Computed values

[DFT-r2SCAN] SnIn2Ba2N4 [No. 11]: enthalpy of formation = -0.4 eV per atom
[DFT-r2SCAN] NbHfSi2 [No. 51]: enthalpy of formation = -0.7 eV per atom
[DFT-r2SCAN] Ge2C [C2/m]: enthalpy of formation = 0.0 eV per atom
[r2SCAN+rVV10] BeHgO2 [No. 131]: enthalpy of formation = -1.5 eV per atom
[DFT-r2SCAN] Be2Co3V [No. 164]: enthalpy of formation = -0.2 eV per atom
[DFT-r2SCAN] La3CuO5 [P21/m]: enthalpy of formation = -3.1 eV per atom
[DFT-PBEsol] MoMg3N4 [No. 2]: enthalpy of formation = -0.8 eV per atom
[rev-vdW-DF2] Al4Cu2Fe3Mg [No. 123]: enthalpy of formation = -0.3 eV per atom
[r2SCAN+rVV10] α-Al2O3 [No. 167]: enthalpy of formation = -3.4 eV per atom; vs lab value: formation enthalpy = -1675 kJ/mol, or -3.473 eV/atom (298.15 K)
[DFT-r2SCAN] Bi4RhScBa3 [No. 24]: enthalpy of formation = -0.7 eV per atom
[r2SCAN+U] Sn3MnLi2O8 [No. 166]: enthalpy of formation = -2.0 eV per atom
[r2SCAN+U] CrFeCu2O4 [No. 10]: enthalpy of formation = -1.5 eV per atom